Computed values

At the r2SCAN+rVV10, for the best-conducting or the mean polarisation level, CaYS2 (R-3m) shows a ħω at interband Im ε = 1 (best-conducting or mean polarization) of 1.00 eV and a lowest plasmon energy (best-conducting or mean polarization) of 2.23 eV.
According to r2SCAN with spin-orbit coupling, MoS₄Ta (Pmm2, no. 25) has an average spin splitting at the Fermi level (r2SCAN) of 122 meV.
According to r2SCAN, from the Fermi surface, PdSiTi (Pnma, no. 62) has a directionally averaged Drude plasma energy of 1.04 eV.
At the DFT (r2SCAN) level, double perovskite O₆Sr₂TeZn (I4/m, no. 87) shows a theoretical density of 6.14 g/cc, an energy above the lowest-energy combination of other phases of 6 meV per atom and a cohesive energy of the solid of 4.67 eV per atom.
According to hybrid DFT (HSE06), AgCa₂LaS₄ (Cmmm, no. 65) has a calculated band gap of 2.83 eV.
At the r2SCAN+D4 level, chalcostibite CuS₂Sb shows a m*_DOS,e of 2.55 mₑ, a minimum energy separation to the next conduction band for states near the CBM of 0.00 eV, a minimum directional electron effective mass of 0.41 mₑ, a heaviest principal electron mass of 1.13 mₑ, an energy separation to the next conduction band at the CBM of 0.00 eV and a DOS effective mass md* for holes of 3.18 mₑ.
According to DFT (PBEsol), BeMgSi (P6₃/mmc, no. 194) has a theoretical density of 2.23 g/cc and a DOS(EF) of 0.17 per eV per atom.
According to DFT (r2SCAN), CdZnGe2O6 (R3) has a net magnetic moment μ of 0.00 μB/atom.
At the r2SCAN+rVV10 level, Ga₂Se₄Zn (P2₁/m, no. 11) shows a mean atomic volume of 23.3 Å³ per atom.
According to DFT (r2SCAN), Ag₂S (Cmcm, no. 63) has a mean atomic volume of 20.4 Å³ per atom. As measured, Ag2S (P21/c) has a volume of 18.90 Å³/atom (diffraction).
At the DFT (r2SCAN) level, 211 MAX phase AlCTi₂ shows a ΔE for the lowest-energy site swap of two unlike atoms of 3.07 eV.
At the DFT (r2SCAN) level, F₄MgSr (Cmc2₁, no. 36) shows a mean atomic volume of 13.3 Å³ per atom. In the lab, F4MgSr (P21) shows a volume of 13.31 Å³/atom (298 K, diffraction).
At the DFT (PBEsol) level, 2H-CuO₂Y (P6₃/mmc, no. 194) shows an average relative phonon linewidth at 300 K (PBEsol) of 2.1 %, a lattice thermal conductivity along the least conductive direction at 300 K (BTE, PBEsol) of 16.00 W m⁻¹ K⁻¹, a max/min anisotropy ratio of κ_lat at 300 K from Boltzmann transport calculations using the PBEsol functional of 1.29, a largest principal value of the PBEsol BTE lattice thermal conductivity tensor at 300 K of 20.66 W m⁻¹ K⁻¹, a mean free path at which the normalised cumulative κph reaches 0.5 at 300 K in PBEsol BTE calculations of 145.0 nm and a directionally averaged isotopically pure lattice thermal conductivity κ_lat at 300 K from the Boltzmann transport equation with the PBEsol functional of 17.79 W m⁻¹ K⁻¹.
According to DFT (r2SCAN), AsClSr₂ (C2/c, no. 15) has a calculated Kane energy at the minimum direct band gap of 0.00 eV and a calculated optical absorption edge minus bandgap of 0.11 eV.
At the DFT (r2SCAN) level, Al₂MgSe₄ (R3̄m, no. 166) shows a static dielectric constant κ of 7.9.
At the DFT (r2SCAN) level, MgGaGe (P4/nmm) shows a mean atomic volume of 19.0 Å³ per atom.
According to DFT (PBEsol), In₂Te (P3̄m1, no. 164) has a ξ0 (clean limit) of 761 nm, a λ⟨ω²⟩ of 43 meV², a superconducting gap variation over the Fermi surface of 27 %, a London penetration depth λL in the clean limit of 49 nm and an ωln of 6.6 meV.
According to hybrid DFT (HSE06), Li2Hg2Te3 (I-4m2) has a calculated band gap of 0.89 eV.
At the DFT (r2SCAN) level, CSiTh₂ (R3̄m, no. 166) shows a theoretical density of 9.03 g/cc, a cohesive energy of the solid of 6.50 eV per atom and a DOS(EF) of 0.334 per eV per atom.
According to DFT (r2SCAN), K₂O₆SbTa (P23, no. 195) has a calculated band gap of 3.93 eV.
At the DFT (r2SCAN) level, AsCeNRu (P4/nmm, no. 129) shows a mean atomic volume of 17.1 Å³ per atom.
At the DFT (r2SCAN) level, N₅Ti₄ (I4/m, no. 87) shows a lowest principal value of ρe-ph at 300 K from the r2SCAN functional of 63.52 uOhm cm, a ratio of the largest to the smallest principal resistivity calculated with r2SCAN of 1.4, an electrical resistivity due to phonon scattering at 77 K, calculated with Ziman's formula and the r2SCAN functional of 11.05 uOhm cm, a r2SCAN relative temperature coefficient of the electron-phonon resistivity, d(ln ρ)/dT, at 300 K of 0.404 % per K, an electron transport lifetime τtr at 300 K (Drude model, r2SCAN) of 4.9 fs and an unscreened plasma frequency ωp from the r²SCAN functional of 3.56 eV.
According to DFT (r2SCAN), NbSe₂Sn (P6̄m2, no. 187) has a current spin polarisation (positive for majority spin) of 0.0 %.
At the DFT (r2SCAN) level, MoRu (Pmma) shows an E_f of 0.08 eV per atom.
According to r2SCAN+rVV10, ClHN₂Sr₄ (R3̄m, no. 166) has a mean atomic volume of 21.1 Å³ per atom.
According to DFT (r2SCAN), SrMgGe2O6 (C2/c) has a net magnetic moment μ of 0.00 μB/atom.
According to DFT (r2SCAN), BiSbTe₃ (R3m, no. 160) has an electronic dielectric constant of 29.70.
At the optB86b-vdW level, NbO2Cl (Ama2) shows a theoretical density of 3.62 g/cc and an energy above the lowest-energy combination of other phases of 23 meV per atom.
At the hybrid DFT (HSE06) level, As₃PbSn₂ (C2/m, no. 12) shows a calculated band gap of 0.00 eV.
According to DFT (r2SCAN), CaSb₂Te₃Y₂ (I4/mmm, no. 139) has a net magnetic moment μ of 0.00 μB/atom.
At the r2SCAN's bands with HSE06's correction to the gap (with spin-orbit coupling) level, AlGeTe₃ (R3̄, no. 148) (temperature: 300, doping: 19) shows a calculated band gap with SOC (negative for band overlap) of 1.53 eV.
At the DFT (r2SCAN) level, Ba2Au2GaP (P-6m2) shows a theoretical density of 7.81 g/cc, an energy above the lowest-energy combination of other phases of 65 meV per atom, a cohesive energy of the solid of 3.70 eV per atom and a DOS(EF) of 0.52 per eV per atom.